Computed values

TaCoAl10 in R-3, -1.6% biaxial strain in the (0001) plane / PET-MAD-S 1.6 (machine-learned potential) / atomic volume 14.7 Å³/atom
monoclinic ScCu₂InO₄ in C2/m, under biaxial strain of -1.5% in the (010) plane / SevenNet-l3i5 (machine-learned potential) / atomic volume 13.4 Å³/atom
tetragonal Pb₂HfTiO₆ in P4mm / MACE-MPA-0 (machine-learned potential) / atomic volume 14.0 Å³/atom
trigonal InTlBi₂ in P3m1, P = 6 GPa / GGA-PBEsol / atomic volume 34.3 Å³/atom
rhombohedral BaAl₂ZrO₆ in R32 / SCAN / atomic volume 10.8 Å³/atom
alpha-PbO2-type SnO₂ / DFT-LDA / atomic volume 11.9 Å³/atom [observed: SnO2 (P42/mnm): volume 11.91 Å³/atom (diffraction)]
1T-RhTe2 in P-3m1, -2.4% biaxial strain in the (0001) plane / GGA-PBE / atomic volume 25.6 Å³/atom [observed: unstrained RhTe2 (Pa-3): volume 22.27 Å³/atom (diffraction)]
trigonal Fe₃Co₂Mn in P3̄m1 / PET-OMat-S (machine-learned potential) / atomic volume 11.2 Å³/atom
trigonal Co₂NiSi₆ in P3̄m1 / GFN1-xTB (tight binding) / atomic volume 14.0 Å³/atom
cubic Sr₂ZrTiO₆ in Fm3̄m, uniaxial strain ε = -1% along [001] / MACE-MPA-0 (machine-learned potential) / atomic volume 13.4 Å³/atom
cubic RbCdF₃ / rSCAN / atomic volume 17.1 Å³/atom
Hg3SeTe2 in Imm2 / GGA-PBEsol / atomic volume 32.7 Å³/atom